DFT results

crystal  space group  case  functional  remark  result  experiment
BaGeF6  R-3m  +0.8% biaxial strain in the (0001) plane  GGA-PBE  -  wavenumber of the lowest-lying optical phonon at the Brillouin zone centre (negative if imaginary) 40.86 1/cm  -
tetragonal hafnium dioxide  -  -  GGA-PBE  -  computed energy band gap 4.68 eV  HfO2 (phase not stated): band gap 6.0 eV (gate dielectric)
orthorhombic zirconium orthosilicate  Cmmm, No. 65  at p = 6 GPa  GGA-PBE  -  mh* (harmonic average over directions) 1.714 m0  -
rhombohedral gallium(III) phosphide  R-3m, No. 166  at p = 12 GPa  GFN1-xTB (tight binding)  -  cell volume per atom 20.4 A^3/atom  GaP (F-43m) at ambient pressure: volume 20.24 Å³/atom (diffraction)
monoclinic silicon dioxide  C2/c, No. 15  -  GGA-PBEsol  doubtful  mh* (harmonic average over directions) 3.109 m0  -
trigonal Ga4TeSe2S  P3m1, No. 156  -  PBEsol+D3  -  computed energy band gap 0.59 eV  -
AlNO4  P3121  -  GGA-PBEsol  -  me* 0.55 m0  -
orthorhombic ZrMgCl3  Cmcm, No. 63  -  GGA-PBE  doubtful: a missing or small moment may come from starting with too little spin, or none  N(E) within ~0.2 eV of EF 0.893 states/eV per atom  -
hexagonal ordered W0.75Mo0.25S2  P-6m2, No. 187  ε_[0001] = +2.4%, uniaxial  PBE+D3(BJ)  -  a-axis length 3.151 Å; lattice constant c 24.81 Å; mass density 7.036 g/cm3; ⟨dNN⟩ 2.407 Å; shortest W–X distance (X in the first shell) 2.409 Å; longest center-to-vertex distance in the W coordination polyhedron 2.409 Å  -
tetragonal TaK3O8  I-42m, No. 121  (001)-plane biaxial strain: -0.8%  GGA-PBEsol  -  cell volume per atom 14.8 A^3/atom  -
hexagonal NbNaSe2  P6_3/mmc, No. 194  (0001)-plane biaxial strain: +2.4%  MACE-MPA-0 (machine-learned potential)  without LO-TO splitting  highest-frequency Γ mode without LO–TO splitting 261 1/cm  -
cubic calcium titanium oxide  Pm-3m, No. 221  relaxed from Pm-3m  WC  doubtful: it includes the strain energy of another functional's geometry  E_f -3.30 eV per atom  CaTiO3 (perovskite, Pnma): formation enthalpy -1658.5 kJ/mol (298 K)